Formula & Symmetry & Case & experiment & Method & Remark & Result \\
\hline
rhombohedral YAuO2 & R-3m & - & - & HSE06 & - & calculated smallest valence-to-conduction band gap at the same k-point 3.617 eV; hole effective mass (harmonic mean over directions) 0.562 m_0 \\
tetragonal ordered Sn0.8Ge0.2Te (100) surface & I4 & 9.8 Å slab & - & HSE06 & - & calculated smallest valence-to-conduction band gap at the same k-point 1.130 eV \\
Cd3Se2Te & Imm2 & (100) surface, 13.2 Å film & - & HSE06 & - & calculated smallest valence-to-conduction band gap at the same k-point 1.969 eV \\
wurtzite-stannite Li2CdGeS4 (010) surface & - & 13.6 Å slab & bulk Li2CdGeS4 (Pmn21): band gap 3.05 eV (powder, diffuse reflectance) & HSE06 & - & calculated smallest valence-to-conduction band gap at the same k-point 3.624 eV \\
hexagonal nickel dioxide (NiO2) & P63mc & sheet, 1L & - & r2SCAN+D3(BJ) & - & calculated smallest valence-to-conduction band gap at the same k-point 2.073 eV \\
Ba2MgF6 & - & (100) film, approximately 8 Å thick, indexed in the unit cell of the ordered structure & - & r²SCAN & - & calculated smallest valence-to-conduction band gap at the same k-point 6.879 eV \\
monoclinic SrCuInSe3 (010) surface & P21/m & 4.0 Å slab & - & r²SCAN & - & calculated smallest valence-to-conduction band gap at the same k-point 1.867 eV \\
trigonal ordered LiNbSe1.5S0.5 (11-20) surface & P3m1 & 8.6 Å slab & - & vdW-DF3-opt2 & doubtful: the gap is so narrow that the bands may be crossed or inverted & calculated smallest valence-to-conduction band gap at the same k-point 0.239 eV \\
monoclinic IrSiTe (100) surface & P21/c & 11.5 Å slab & - & PBEsol & - & calculated smallest valence-to-conduction band gap at the same k-point 0.473 eV \\
tetragonal KTlCl4 & I41/a & - & - & HSE06 & - & calculated smallest valence-to-conduction band gap at the same k-point 3.871 eV \\
monoclinic BaTiS4 & C2/c & - & - & MGGAC & - & calculated smallest valence-to-conduction band gap at the same k-point 1.939 eV \\
rhombohedral ordered Hf0.25Zr0.75Se2 & R-3m & - & - & HISS+SOC & - & calculated smallest valence-to-conduction band gap at the same k-point 1.036 eV; hole effective mass (harmonic mean over directions) 0.268 m_0 \\
orthorhombic ordered Hg0.6Zn0.4Te (100) surface & Imm2 & 8.9 Å slab & - & optB88-vdW & - & calculated smallest valence-to-conduction band gap at the same k-point 1.138 eV \\
orthorhombic SrAu2SiSe4 & I222 & - & - & WC & - & calculated smallest valence-to-conduction band gap at the same k-point 1.787 eV \\
tetragonal PbSn4S5 (100) surface & I4 & 18.3 Å slab & - & HISS & - & calculated smallest valence-to-conduction band gap at the same k-point 1.757 eV \\
orthorhombic LaCuO3 (010) surface & Pbcm & 12.6 Å slab & - & HSE06 & - & calculated smallest valence-to-conduction band gap at the same k-point 2.413 eV \\
rhombohedral RbNbCl6 (11-20) surface & R-3m & 4.8 Å slab & - & r2SCAN+rVV10 & - & calculated smallest valence-to-conduction band gap at the same k-point 2.687 eV \\
monoclinic LiVF6 (100) surface & C2/m & 11.3 Å slab & - & LDA & - & calculated smallest valence-to-conduction band gap at the same k-point 2.794 eV \\
rhombohedral TiSnPtS6 & R3 & sheet, 4L & - & HSE06+D3 & doubtful: the cells may differ in a second way, such as a distortion that only some of them made, so their differences needn't come from the stated change & calculated smallest valence-to-conduction band gap at the same k-point 1.843 eV \\
wolframite-type MgMoO4 & P2/c & (010) surface, 11.4 Å film & MgMoO4 (C2/m): optical gap 4.97 eV (the energy at which the edge's Urbach tails converge, from 100 to 500 K, by optical absorption, on a single crystal) & HSE06 & - & calculated smallest valence-to-conduction band gap at the same k-point 4.323 eV \\
rhombohedral AgTlO2 & R-3m & - & - & HSE06 & doubtful & calculated smallest valence-to-conduction band gap at the same k-point 0.739 eV \\
AcLaS4 & - & (010) film, thickness t ≈ 8 Å (ordered-cell indices), Sc substitution at the outermost Ac sites & - & HISS & - & calculated smallest valence-to-conduction band gap at the same k-point 2.564 eV \\
β-rubidium silanide (010) surface & - & 13.4 Å slab & - & r2SCAN+D3(BJ) & - & calculated smallest valence-to-conduction band gap at the same k-point 2.703 eV \\
monoclinic ordered PdSe0.5S1.5 & Pc & sheet, 1L & - & HSE06 & - & calculated smallest valence-to-conduction band gap at the same k-point 2.184 eV \\